DFT results

ZrScP4 in P6/mmm, no. 191 by DFT-HSE06 → computed band gap E_g 0.0 eV
TaMoSi3C5 in P3m1, no. 156 by DFT-PBEsol → E_f 0.0 eV atom⁻¹
Ir12Co2Ni in I4/m, no. 87, +1.6% (001) biaxial strain by rMS-RPBEl → mean density of states in a window of roughly ±0.4 eV centred on E_F 1.020 states/eV per atom, spin polarization near E_F -0.43 %, maximum atom-resolved spin moment 1.699 μ_B
TaAgGa2 in P4/mmm, no. 123 by AM05 → cell volume per atom 16 Å³ per atom
Mg2V3O8 in C2/m, no. 12, +1.5% (001) biaxial strain by DFT-r2SCAN → net magnetization 0.1 μB per atom
Y3Pd2In3 in P-62m by DFT-HSE06 → mean density of states in a window of roughly ±0.2 eV centred on E_F 0.499 states/eV per atom
Pd3TeSSe4 in P3m1, no. 156, +0.5% (0001) biaxial strain by r2SCAN+D3(BJ) → out-of-plane strain ε_⊥ for the (0001) orientation -0.629 %
A15 Mo by mTASK → computed band gap E_g 0.0 eV [experimental value: Mo (Im-3m): band gap = 0 eV (a metal, no gap)]
Hf2Ir2Co2ZnIn in P-4m2, no. 115 by PET-OMat-S (machine-learned potential) → lowest zone-center optical phonon frequency (negative if imaginary) 83.29 cm-1
Li3PO4 in I-42m, no. 121 by SevenNet-0 (machine-learned potential) → shear modulus (VRH average) 38.12 GPa, Young's modulus (Voigt–Reuss–Hill average) 96.32 GPa, elastic stiffness coefficient c11 107.7 GPa, elastic stiffness coefficient c12 41.88 GPa, elastic stiffness coefficient c13 53.74 GPa, elastic stiffness coefficient c33 96.79 GPa
Pt4PdNi5 in P4/mmm, no. 123 by DFT (LDA) (remark: without LO-TO splitting) → ω_max(Γ) 261 cm-1
GeGaSbSe in P3m1, no. 156 by BEEF-vdW → cell volume per atom 30 Å³ per atom